Ba2ScTaO6 (C2/m)
functional: HSE06
calculated smallest direct gap: 4.673 eV
measured: Ba2ScTaO6 (Fm-3m): band gap = 4.66 eV (powder, diffuse reflectance)

ordered Sn0.5Si0.5O2 (P63)
functional: PBEsol
electron effective mass: 0.58 m_e

Sr2Sc2O5 (C2/m)
functional: r2SCAN
lowest optical phonon at the zone centre (negative if imaginary): 102.7 cm⁻¹

ordered Mg0.5Hg0.5O (R-3m)
functional: r2SCAN
electron effective mass: 0.45 m_e

ordered MgSn0.75Ge0.25N2 (P1)
functional: AM05
calculated band gap: 1.55 eV

Ag4CuNCl2 (Immm)
functional: HSE06
calculated smallest direct gap: 2.428 eV

Pt5ZnSe (P4/mmm)
functional: HSE06
remark: without LO-TO splitting
highest zone-center phonon: 206 cm-1

KBr2 (C2/m), +3% (100) biaxial strain
functional: TASK
calculated smallest direct gap: 3.007 eV